Cu2BeO2 (I41/acd)
functional: DD-r2SCANH with spin-orbit coupling
computed bandgap energy: 3.36 eV

hafnium pyroarsenate (HfAs2O7) (P63/m)
functional: G0W0 with spin-orbit coupling
computed bandgap energy: 7.59 eV

MgAl2SiN4 (Pmn21)
functional: DD-r2SCANH
computed bandgap energy: 6.78 eV

SrHg3Ti4O12 (Im-3)
functional: HSE
computed bandgap energy: 3.06 eV

Ga4Si2As2TeSe3 (P3m1)
functional: vdW-DF3-opt2
computed bandgap energy: 0.44 eV

Na2MgCd3Al2Te8 (P1)
functional: HSE
computed bandgap energy: 2.34 eV

Cs2VSbO6 (Pnma)
functional: r²SCAN
computed bandgap energy: 3.33 eV

GaN (P63mc)
functional: GW (G0W0@r2SCAN)
computed bandgap energy: 2.21 eV
experiment: GaN (2H, P63mc): band gap 3.39 eV (300 K)

Mg3Al2Sb4 (C2/c)
functional: HSE
computed bandgap energy: 0.93 eV

K2Se3 (Cmc21)
functional: DD-r2SCANH with spin-orbit coupling
computed bandgap energy: 1.89 eV

BaGeAs2 (C2/c)
functional: HSE06+D3
computed bandgap energy: 0.00 eV

Ti4RhN2 (I4/mmm)
functional: GGA-PBEsol
computed bandgap energy: 0.00 eV

Na3BiSe3 (R3c)
functional: DD-r2SCANH with spin-orbit coupling
computed bandgap energy: 2.48 eV

Be6GeO8 (I-42m)
functional: r²SCAN
computed bandgap energy: 5.65 eV

tetragonal silver iodide
functional: DD-RSH-CAM with spin-orbit coupling
computed bandgap energy: 2.75 eV
experiment: AgI (phase not stated): band gap 2.8 eV (direct)

DySBr (Pmmn)
functional: HSE
remark: 4f levels left out
computed bandgap energy: 3.75 eV

KZnAs (P63/mmc)
functional: r2SCAN+rVV10
computed bandgap energy: 0.88 eV

KNa3InGa3BiSb15 (Pm)
functional: HSE
computed bandgap energy: 0.66 eV

TiCoB (Cmcm)
functional: GGA-PBEsol
computed bandgap energy: 0.00 eV

NaMg5CdInO8 (Immm)
functional: r2SCANh
computed bandgap energy: 4.28 eV

Hf2(CN2)N2 (P-3m1)
functional: r²SCAN
computed bandgap energy: 2.80 eV

Ba2RuH6 (Fm-3m)
functional: HSE
computed bandgap energy: 3.20 eV

Li2BaSn2Te4 (R-3m)
functional: DD-r2SCANH with spin-orbit coupling
computed bandgap energy: 1.67 eV

CrTi2V2O8 (P1)
functional: r2SCAN+U
computed bandgap energy: 0.61 eV

BaLa2Au2ZnSb4 (I-42d)
functional: r2SCAN+rVV10
computed bandgap energy: 0.00 eV

SnF3 (R-3)
functional: DD-RSH-CAM with spin-orbit coupling
computed bandgap energy: 6.51 eV

ZnMn2N3 (Immm)
functional: r²SCAN
computed bandgap energy: 0.00 eV

SiAsH (R3m)
functional: r2SCAN+rVV10
computed bandgap energy: 2.32 eV

MgAgP (F-43m)
functional: HSEsol
computed bandgap energy: 0.73 eV

GeSi5 (I-4m2)
functional: DD-RSH-CAM with spin-orbit coupling
computed bandgap energy: 1.00 eV

TaWMo2 (Fm-3m)
functional: r²SCAN
computed bandgap energy: 0.00 eV

Li4Ta3NbO12 (R3)
functional: DD-r2SCANH with spin-orbit coupling
computed bandgap energy: 5.87 eV
experiment: LiNb0.25Ta0.75O3 (alloy, R3c): band gap 4.18 eV (diffuse reflectance)